Th2CuTe6 [P21/m]
functional: r2SCAN+rVV10
spin polarisation of the current, negative for the minority spin: 0.0 %
root-mean-square Fermi velocity: 11.75 10⁵ m/s
lowest plasma frequency of any direction: 0.29 eV
resistivity times mean free path: 43.6 10⁻¹⁶ Ω m²
resistivity times mean free path, along the best axis: 14.6 10⁻¹⁶ Ω m²
highest plasma frequency: 6.30 eV

B3AsSe6 [P31m]
functional: r2SCAN with independent particles and HSE06's gap
electronic permittivity by independent particles: 7.47
spread of the onset of absorption between polarisations: 0.71 eV
limiting solar efficiency of a film 500 nm thick: 18.5 %
absorption coefficient at 589 nm: 1.66 per μm

Bi2YO4I [P4/mmm]
functional: r2SCAN
calculated band gap: 1.76 eV

Ba4NiAu [Pmc21], wavelength: 633, thickness: 10
functional: PBEsol
least plasma energy over polarisations: 1.83 eV
ratio of the second-greatest to the greatest of the three principal plasma energies: 0.87
reflectance at 633 nm: 55 %
plasmonic quality −ε1/ε2 at 633 nm: 0.37
lightness L*: 79
redness a*: -1

NaCuTe [P4/nmm]
functional: r2SCAN
electronic permittivity: 7.50

La2RhN3 [Immm]
functional: PBE
energy of formation: -0.91 eV/atom

TiSrN2 [P4/nmm]
functional: HSE06
calculated band gap: 1.94 eV
lab value: band gap = 1.63 eV (polycrystal, optical absorption edge)

PdSrAs [P63/mmc]
functional: r2SCAN
density: 6.27 g/cm³
energy above competing phases: 9 meV/atom
states at Fermi level: 0.62 per eV per atom

Sn2SeI2 [R-3m]
functional: r2SCAN, of the electrons alone, at long wavelengths
birefringence: 0.745
refractive index: 3.229

GaMg [Pm-3m]
functional: r2SCAN
net moment: 0.00 μB/atom

AlReW [P4/mmm]
functional: r2SCAN
volume: 14.8 Å³/atom

dolomite-type CaSnB2O6
functional: HSE06
volume: 11.1 Å³/atom
lab value: volume = 10.96 Å³/atom (diffraction)

TiMn2B4 [Immm]
functional: phonons alone in PBEsol, with the spins held in order, at 300 K
phonon-limited resistivity at 300 K: 18.03 μΩ cm
phonon-limited mean free path of electrons at 300 K: 8.6 nm

AlAuSi [F-43m]
functional: r2SCAN+rVV10
share of sunlight that a flat surface absorbs: 49 %
plasmonic quality −ε1/ε2 at 633 nm: 0.00
reflectance at 633 nm: 42 %
transmittance of daylight through a film 10 nm thick: 30 %
contrast of the reflectance between polarisations at 633 nm: 0 points
mean ε2 of the transitions between bands from 800 to 2500 nm: 15.0

ZrRb2O3 [Cmcm]
functional: r2SCAN+rVV10
hole mass in the heaviest direction: 33.11 mₑ
holes' distance to the next band at their edge: 0.22 eV
electrons' least distance to the next band, among the states near their edge: 0.89 eV
holes' least distance to the next band, among the states near their edge: 0.04 eV

SnCuThH [P3m1]
functional: r2SCAN
net moment: 0.00 μB/atom

ThCr2Si2-type Ni2PrAs2
functional: r2SCAN
remark: 4f levels left out
calculated band gap: 0.00 eV

half-Heusler PdTiSb
functional: r2SCAN, from the optical spectrum
plasma energy of the free electrons: 1.34 eV

RhTe [Fm-3m]
functional: r2SCAN
net moment: 0.00 μB/atom

PbBi2O6 [P-31m]
functional: r2SCAN+rVV10
field gradient Vzz at Bi: 13.46 10²¹ V/m²
asymmetry η of the gradient at Bi: 0.00
quadrupole coupling of ²⁰⁹Bi: 137.35 MHz

HgBa2Te [Fm-3m], wavelength: 800, thickness: 10
functional: PBEsol, from the optical spectrum
plasma energy of the free electrons: 3.74 eV

NbKO2F2 [Cmc21], gap: G0W0
functional: the Bethe-Salpeter equation (on r2SCAN's bands)
binding energy of the lowest singlet exciton by the Bethe-Salpeter equation: 1.197 eV
height of the first bright exciton above the lowest singlet: 314 meV
height of the lowest singlet exciton above the lowest triplet: 13.6 meV

Sn2TeBr2 [R-3m]
functional: HSE06+D3
energy of formation: -0.56 eV/atom

Na2NiP [Cmcm]
functional: r2SCAN
energy of formation: -0.38 eV/atom